Simulation summary

Formula, Symmetry, Case, Functional, Remark, Result, measured
NiTi2S2Se2, C2/m, -, PW91, -, density of states at the Fermi level 0.328 states/eV per atom, -
Ga₂PSb, "P3m1, #156", -, DFT-r2SCAN, -, density of states at the Fermi level 0.015 states/eV per atom, -
CuPbAlAs₂, "Pmmm, #47", -, DFT (LDA), doubtful, density of states at the Fermi level 0.296 states/eV per atom, -
TiTa, "Cmmm, #65", -, r2SCAN+D3(BJ), -, density of states at the Fermi level 1.672 states/eV per atom; mean Fermi velocity 3.667 10⁵ m/s, -
SbGaSe₂Te, -, ultrathin sheet, DFT (LDA), -, density of states at the Fermi level 0.125 states/eV per atom, -
Pb₂ZrNbO₆, "P4/mmm, #123", at p = 9 GPa, revPBE, -, density of states at the Fermi level 0.372 states/eV per atom, -
Bi₂TiAlO₆, "P4/mmm, #123", -, DFT-PBEsol, -, density of states at the Fermi level 0.302 states/eV per atom, -
MoReTe4, P-6m2, -, DFT (LDA), -, density of states at the Fermi level 0.670 states/eV per atom; largest spin moment on one atom 0.000 μB; spin polarisation near the Fermi level 13.87 %, -
CoCuAl, P3m1, -, DFT-r2SCAN, -, density of states at the Fermi level 0.381 states/eV per atom; mean Fermi velocity 4.956 10⁵ m/s; spin polarisation near the Fermi level -4.81 %; largest spin moment on one atom 1.479 μB, -
rock-salt VC, "Fm3̄m, #225", -, DFT (LDA), -, density of states at the Fermi level 0.531 states/eV per atom; mean Fermi velocity 4.875 10⁵ m/s, -
Au₄C₂Ge, "R3m, #160", at p = 3 GPa, DFT-PBE, doubtful, density of states at the Fermi level 0.396 states/eV per atom, -
ZnSiPAs, R3m, -3% biaxial strain in the (0001) plane, DFT-PBEsol, -, density of states at the Fermi level 0.324 states/eV per atom; mean Fermi velocity 4.936 10⁵ m/s, -
Pd3Zn3Al2, Pmm2, at 12 GPa, DFT-PBEsol, -, density of states at the Fermi level 0.277 states/eV per atom, -
AlBSb₂, "P3m1, #156", -, DFT (LDA), -, density of states at the Fermi level 0.079 states/eV per atom, -
delta-HfN, -, -, LDA (VWN), -, density of states at the Fermi level 0.317 states/eV per atom; mean Fermi velocity 10.70 10⁵ m/s, -
BaAu₅, "P6/mmm, #191", -, WC, -, density of states at the Fermi level 0.495 states/eV per atom, -
γ′-Fe4C, Pm-3m, -, DFT (LDA), -, density of states at the Fermi level 1.252 states/eV per atom; spin polarisation near the Fermi level -77.18 %; largest spin moment on one atom 2.971 μB, -
fcc Fe, -, -, DFT-r2SCAN, not the ground state, density of states at the Fermi level 0.764 states/eV per atom; mean Fermi velocity 4.653 10⁵ m/s; spin polarisation near the Fermi level -65.75 %; largest spin moment on one atom 2.951 μB, "ordered moment 0.7 μB (γ, for Fe, neutron diffraction)"
SnGe, "C2/m, #12", "+2.25% (001) biaxial strain, out-of-plane dimension fixed", DFT-PBEsol, -, "density of states at the Fermi level 0.524 states/eV per atom; energy relative to the unstrained cell 10.08 meV/atom; mean in-plane stress, positive in tension 2.989 GPa", -
CdCu₃O₄, "Pm, #6", at p = 15 GPa, r2SCAN+SOC, -, density of states at the Fermi level 0.829 states/eV per atom, -
FeCoPtNi, "Pmmm, #47", -, DFT (LDA), -, density of states at the Fermi level 0.757 states/eV per atom; mean Fermi velocity 3.612 10⁵ m/s; spin polarisation near the Fermi level -22.26 %; largest spin moment on one atom 2.739 μB, -
HgSiS₃, -, ultrathin sheet, rev-vdW-DF2, -, density of states at the Fermi level 0.355 states/eV per atom, -
InBP₂, "R3m, #160", at p = 4.5 GPa, DFT-PBEsol, -, density of states at the Fermi level 0.189 states/eV per atom; mean Fermi velocity 4.832 10⁵ m/s, -
CoNi2Si6, Immm, +1.5% biaxial strain in the (001) plane, r2SCAN+rVV10, -, density of states at the Fermi level 0.133 states/eV per atom, -
PdSi, F-43m, -, DFT-PBEsol, -, density of states at the Fermi level 0.437 states/eV per atom; mean Fermi velocity 9.903 10⁵ m/s; energy relative to the Pnma structure 602.7 meV/atom, -
VSnS₂Se₂, "P6̄m2, #187", at p = 6 GPa, r2SCAN+rVV10, -, density of states at the Fermi level 0.212 states/eV per atom; spin polarisation near the Fermi level -19.38 %; largest spin moment on one atom 1.059 μB, -
Ni, -, -, DFT-r2SCAN, -, density of states at the Fermi level 1.344 states/eV per atom; mean Fermi velocity 3.515 10⁵ m/s; spin polarisation near the Fermi level -78.41 %; largest spin moment on one atom 0.755 μB, "ordered moment 0.62 μB (for Ni, neutron scattering)"
Ni₃Al₄, "C2/m, #12", -, PBE+rVV10L, -, density of states at the Fermi level 0.523 states/eV per atom, -
C15 TiCo2, Fd-3m, +3% uniaxial strain along [001], DFT-PBEsol, -, "density of states at the Fermi level 1.485 states/eV per atom; energy relative to the unstrained cell 7.666 meV/atom; uniaxial stress, positive in tension 7.347 GPa", -
L12 MnNi3, Pm-3m, "+1% biaxial strain in the (111) plane, other dimensions held", DFT-r2SCAN, -, density of states at the Fermi level 0.427 states/eV per atom; mean Fermi velocity 4.598 10⁵ m/s; spin polarisation near the Fermi level -26.23 %; largest spin moment on one atom 3.502 μB, "unstrained MnNi3 (Pm-3m): ordered moment 3.2 μB (for Mn, ordered alloy)"
TaMoGe₂Si₂, "Cm, #8", -, rSCAN, -, density of states at the Fermi level 0.257 states/eV per atom, -
WPb2, P6222, -, LDA (VWN), doubtful, density of states at the Fermi level 0.707 states/eV per atom, -